DFT results

compound & space group & system & theory & remark & result & measured \\
\hline
titanium disulfide & P63/mmc & -1.5% [0001] uniaxial strain & rVV10 & - & V/N 19.4 Å³ per atom & unstrained TiS2 (C2/m): volume 39.12 Å³/atom (diffraction) \\
MgGe2O3 & P4mm & - & DFT (LDA) & - & formation enthalpy -1.57 eV/atom & - \\
Ba2Ag2CS & P-6m2 & - & revPBE+D3(BJ) & - & minimum optical phonon frequency ω_min at the Γ point (imaginary modes negative) 62.85 cm⁻¹ & - \\
Mg2Cd3STe4 & Cm & -2.4% [010] uniaxial strain & HSE06@PBE & - & computed Eg^dir 1.714 eV & - \\
Ba3IrMn2O9 & R3m & -3% biaxial strain in the (0001) plane & RPBE & doubtful & average DOS within approximately ±0.4 eV of the Fermi level 0.309 states/eV per atom; spin polarization near EF -35.31 % & - \\
ordered Sc0.5In0.5N & R-3m & - & r2SCANh & - & computed Eg^dir 3.452 eV & - \\
ordered PbGe0.5Si2.5 & Cmm2 & - & DFT (LDA) & - & V/N 24.4 Å³ per atom & - \\
tungsten triselenide & P4/ncc & - & r2SCAN+D3(BJ) & - & V/N 28.6 Å³ per atom & - \\
ordered Hf0.75Zr0.25O2 & Cmmm & - & DFT-PBEsol & doubtful & directionally averaged hole effective mass (harmonic mean) 0.705 m₀ & - \\
tungsten dioxide & P21/c & in the TiO2 lattice & DFT-PBE & - & average DOS within approximately ±0.4 eV of the Fermi level 0.884 states/eV per atom & - \\
Pb3CdS4 & Pmmm & - & DFT-r2SCAN & - & maximum distance from Cd to its first-shell neighbors 2.944 Å & - \\
NaHgP & P63mc & - & DFT-PBE & - & V/N 25.6 Å³ per atom & - \\
Pt3Mg3ZnSn & Pmm2 & - & PET-OMat-S (machine-learned potential) & - & formation enthalpy -0.43 eV/atom & - \\
AlBN2 & R3m & -0.5% [0001] uniaxial strain & DFT-PBEsol & without LO-TO splitting & ω_max(Γ) 1031 cm⁻¹ & - \\
SiSb2O7 & P63/m & - & DFT-r2SCAN & without LO-TO splitting & ω_max(Γ) 1024 cm⁻¹ & - \\
Sr2H2ClBr & P4mm & - & DFT-r2SCAN & - & directionally averaged hole effective mass (harmonic mean) 0.849 m₀ & - \\